DFT results

With HSE06@PBE, we obtain for Ga2SeS [R3m] (+2% biaxial strain in the (0001) plane, other dimensions held) a calculated smallest valence-to-conduction band gap at the same k-point of 1.644 eV.
Calculations on LiH3N3C3Se3Cl [R3m] (pressure: 2 GPa) with TASK yield a calculated smallest valence-to-conduction band gap at the same k-point of 1.921 eV.
With TASK, we obtain for CsK2TlCl4 [P2/m] (+1.5% biaxial strain in the (010) plane) a calculated smallest valence-to-conduction band gap at the same k-point of 6.330 eV.
Calculations on Rb3NbO4 [I-42m] (ε_biax = +1.5% in the (100) plane) with vdW-DF-C09 yield a calculated smallest valence-to-conduction band gap at the same k-point of 3.389 eV.
Experiment gives HgS (F-43m) an optical gap of 0.54 eV (film, absorption edge from transmission and reflection). Calculations on β-mercury(II) sulfide with HLE16 yield a calculated smallest valence-to-conduction band gap at the same k-point of 0.671 eV.
Measurements on Ba2In2O5 (Ima2) find an optical gap of 2.94 eV (at an unstated temperature, by diffuse reflectance spectroscopy, on a polycrystal). Calculations on Ba2In2O5 [Ima2] (+2% uniaxial strain along [010]) with DFT (LDA) yield a calculated smallest valence-to-conduction band gap at the same k-point of 0.843 eV.
Calculations on Cd5MgSe4Te2 [P3m1] (uniaxially strained by +1.6% along [11-20], zero transverse strain) with DFT-PBEsol (remark: doubtful: the gap is so narrow that the bands may be crossed or inverted) yield a calculated smallest valence-to-conduction band gap at the same k-point of 0.131 eV.
With hybrid DFT (HSE06), we obtain for NaHg2GaS4 [I-42m] (ε_biax = +1.5% in the (001) plane) a calculated smallest valence-to-conduction band gap at the same k-point of 1.648 eV, a hole conductivity effective mass (directional harmonic mean) of 0.425 mₑ, an E_strain of 1.402 meV/atom and an average of the two in-plane principal stresses (tension taken as positive) of 0.635 GPa.